Simulation summary

Compound, Space group, System, experiment, Method, Remark, Result
orthorhombic AgCu₄Al₃, No. 51, "neutral Al-on-Ag antisite, 32 atoms per supercell, pure elements as reference", -, r2SCAN+SOC, doubtful: it includes the strain energy of another functional's geometry, defect formation energy -0.4 eV
AgCuIn2Se4, I-42m, "(100) surface, 11.8 Å film", "AgCuIn2Se4 (alloy, I-42d): band gap 1.09 eV (film, 300 K, optical transmission)", HSE06, -, calculated band gap Eg 1.0 eV
NbNiSi, Imma, "neutral Ni vacancy, 36-atom cell, from the pure elements", -, PET-OMat-S (machine-learned potential), -, defect formation energy 2.1 eV
rhombohedral ordered Hg₀.₂₅Zn₀.₇₅Te, No. 160, "Br at the Te position (site 4 of 4), 1/16 substitution", -, r2SCAN+D3(BJ), doubtful: it includes the strain energy of another functional's geometry, ΔE_sub 0.8 eV